Computed values

r²SCAN+U run on alpha-Co2P2O7 (P21/c) finished: volume per atom = 11 Å³ per atom; vs expt.: Co2P2O7 (C2/m): volume 11.36 Å³/atom (298 K, diffraction)
r2SCAN run on CuSbS (Pnma) finished: volume per atom = 22 Å³ per atom
PBEsol run on Hf5CuSn3 (P63/mcm) finished: volume per atom = 20 Å³ per atom
r2SCAN run on HoMnSn2 (P21/m) finished: volume per atom = 24 Å³ per atom
r²SCAN+rVV10 run on TlScSe2 (R-3m) finished: volume per atom = 26 Å³ per atom
r²SCAN+rVV10 run on Ca8As5Br (I-4) finished: volume per atom = 25 Å³ per atom
r2SCAN run on Sc3MgCo2 (P4/mmm) finished: volume per atom = 18 Å³ per atom
r2SCAN run on KNiTiS3 (P21/m) finished: volume per atom = 20 Å³ per atom
r²SCAN+rVV10 run on PtSiSb (Pbca) finished: volume per atom = 19 Å³ per atom; vs expt.: volume 18.99 Å³/atom (diffraction)
r2SCAN run on Y3Rh2Cu (P-3m1) finished: volume per atom = 20 Å³ per atom
PBEsol run on W2CoB2 (Immm) finished: volume per atom = 10 Å³ per atom; vs expt.: volume 10.26 Å³/atom (diffraction)
r2SCAN run on CaZrN2 (I41/amd) finished: volume per atom = 13 Å³ per atom
r2SCAN run on Nb2VSnH (Ama2) finished: volume per atom = 15 Å³ per atom
r2SCAN run on tetragonal Fe3B (I-4) finished: volume per atom = 10 Å³ per atom
r²SCAN+rVV10 run on L10 TiGa finished: volume per atom = 15 Å³ per atom
r²SCAN+U run on MnGa2F6 (Pnma) finished: volume per atom = 15 Å³ per atom